iron chromium bromide (FeCrBr4) [Fdd2] | r2SCAN+U+rVV10 | average volume per atom 25.6 Å³ per atom
Sr2Sc2B2O5(BO3)2 [P-1] | r2SCAN | average volume per atom 11.6 Å³ per atom [experiment: volume 11.60 Å³/atom (diffraction)]
monoclinic HfO2 [P21/c] | PBE | average volume per atom 11.8 Å³ per atom [experiment: volume 11.53 Å³/atom (diffraction)]
lead hafnium sulfide (PbHfS3) [Pnma] | r2SCAN+rVV10 | average volume per atom 23.5 Å³ per atom [experiment: volume 23.40 Å³/atom (diffraction)]
Sr2CaP2 [P-3m1] | LAK | average volume per atom 30.7 Å³ per atom
V6Cr3B2C7 [Amm2] | PBE | average volume per atom 8.8 Å³ per atom
barium iron aluminum oxide (BaFeAlO4) [Pm] | r2SCAN+U | average volume per atom 15.6 Å³ per atom
Tc2Al5 intermetallic [P4/mbm] | r2SCAN | average volume per atom 15.4 Å³ per atom
strontium copper gallium oxide (Sr4Cu3GaO8) [I4/mmm] | r2SCAN | average volume per atom 13.9 Å³ per atom
NaRh6Si3B [P-6m2] | r2SCAN | average volume per atom 13.6 Å³ per atom
cesium samarium cadmium selenide (CsSmCdSe3) [Cmcm] | PBE | average volume per atom 33.8 Å³ per atom [experiment: volume 31.66 Å³/atom (153 K, diffraction)]
zirconium nickel sulfide (Zr3Ni2S2) [I4/mmm] | r2SCAN | average volume per atom 16.7 Å³ per atom
La2MnPtO6 [P21/c] | r2SCAN+U | average volume per atom 12.9 Å³ per atom
manganese iron boride (Mn2Fe2B) [Pbcm] | r2SCAN | average volume per atom 11.1 Å³ per atom
KBF2(OH)2 [Cc] | r2SCAN+rVV10 | average volume per atom 11.2 Å³ per atom
manganese tin sulfide (MnSnS2) [Pmmn] | r2SCAN | average volume per atom 24.8 Å³ per atom
AuGeAs [C2] | r2SCAN | average volume per atom 21.8 Å³ per atom
Ti2Ta3C3N2 [Immm] | r2SCAN | average volume per atom 10.5 Å³ per atom
LaPtGaSi2 [I4mm] | r2SCAN | average volume per atom 19.0 Å³ per atom
MnPtBe intermetallic [P4/nmm] | r2SCAN | average volume per atom 13.8 Å³ per atom
rubidium strontium telluride (Rb2Sr2Te3) [I2_13] | r2SCAN+rVV10 | average volume per atom 37.8 Å³ per atom
anticotunnite Na2S | r2SCAN | average volume per atom 21.1 Å³ per atom [experiment: Na2S (Fm-3m): volume 23.39 Å³/atom (diffraction)]
BaTe [F-43m] | r2SCAN | average volume per atom 59.9 Å³ per atom [experiment: BaTe (Fm-3m): volume 42.62 Å³/atom (diffraction)]
NaCdOF [P4/mmm] | r2SCAN | average volume per atom 12.7 Å³ per atom